{"compound": "Cu2Al2TeSeS2", "space_group": "P1, no. 1", "method": "PBEsol", "computed E_g [eV]": 1.14}
{"compound": "SnPt3S4Se4", "space_group": "Cm, no. 8", "system": "two-dimensional crystal, 2 layers", "method": "TASK", "computed E_g [eV]": 1.09}
{"compound": "Ba2SrGa", "space_group": "P4/mmm, no. 123", "method": "HSE06", "computed E_g [eV]": 0.00}
{"compound": "Mo3Pt5", "space_group": "Cmmm, no. 65", "method": "rev-vdW-DF2", "computed E_g [eV]": 0.00}
{"compound": "ReCr2O6", "space_group": "P42/mnm, no. 136", "method": "HSE06", "computed E_g [eV]": 1.36}
{"compound": "ZrMoO4(100) slab", "space_group": "Cmmm, no. 65", "system": "10.0 Å film", "method": "HSE06", "computed E_g [eV]": 0.00}
{"compound": "SrRhZn", "system": "(100) thin film, about 9 Å thick (on the ordered crystal's own axes)", "method": "HSE06", "computed E_g [eV]": 0.00}
{"compound": "Mg2La2Sb2N", "space_group": "I4/mmm", "system": "(100) surface, 9.1 Å film", "method": "vdW-DF3-opt2", "computed E_g [eV]": 0.00}
{"compound": "Fe2Pt2PdMn3", "space_group": "C2/m", "method": "r2SCAN", "remark": "doubtful: it relaxed to a cell whose proportions differ from the given one's by over 8%", "computed E_g [eV]": 0.00}
{"compound": "D022 niobium trialuminide", "space_group": "I4/mmm, no. 139", "method": "TM", "computed E_g [eV]": 0.00, "observed": "NbAl3 (tI8 (Al3Ti type), I4/mmm): band gap = 0 eV (a metal, no gap)"}
{"compound": "Mn3Fe6Si2Ge", "space_group": "Immm, no. 71", "method": "HSEsol", "remark": "doubtful: the cell isn't fully relaxed", "computed E_g [eV]": 0.00}
{"compound": "B1 gallium(III) nitride(110) slab", "system": "7.5 Å film", "method": "HSE12", "computed E_g [eV]": 0.57, "observed": "bulk GaN (wurtzite, P63mc): band gap = 3.5 eV"}
{"compound": "Ge2Bi2Se5(010) slab", "space_group": "Cm, no. 8", "system": "5.7 Å film", "method": "TM", "computed E_g [eV]": 1.29}
{"compound": "ScAgSe2(100) slab", "space_group": "P212121, no. 19", "system": "6.0 Å film", "method": "HSE06", "computed E_g [eV]": 2.03}
{"compound": "Ba4GeTeIBr", "space_group": "P2/m, no. 10", "method": "LDA", "computed E_g [eV]": 0.00}
{"compound": "YTi2Rh3", "space_group": "P4/mmm, no. 123", "method": "PBEsol", "computed E_g [eV]": 0.00}
{"compound": "Au2In3", "space_group": "P63/mmc", "system": "(0001) surface, 6.6 Å film", "method": "PBEsol", "computed E_g [eV]": 0.00}
{"compound": "BaZnSe2", "space_group": "P42/m, no. 84", "method": "HSE06", "computed E_g [eV]": 2.84}
{"compound": "lutetium niobate (LuNbO4)", "space_group": "C2/m, no. 12", "system": "(001) surface plane, 20.2 Å film", "method": "r2SCAN", "computed E_g [eV]": 3.32}
{"compound": "CaV2O6", "space_group": "C2/c", "system": "(001) surface, 11.1 Å film", "method": "HISS", "computed E_g [eV]": 4.98}
{"compound": "Ag4Hg2Sn2SeS3Te4", "space_group": "Cm, no. 8", "method": "vdW-DF-cx", "computed E_g [eV]": 0.00}
{"compound": "V2SnPt2Se10", "space_group": "Cm, no. 8", "method": "HSE06+D3(BJ)", "computed E_g [eV]": 0.00}
{"compound": "BaSr2Pd(001) slab", "space_group": "Cmcm, no. 63", "system": "10.4 Å film", "method": "HSE06", "computed E_g [eV]": 0.00}
{"compound": "SnGe2SeTe2(010) slab", "space_group": "Cm, no. 8", "system": "8.4 Å film", "method": "HSE03", "remark": "doubtful: the k-mesh, or the interpolation on it, may be too coarse", "computed E_g [eV]": 0.56}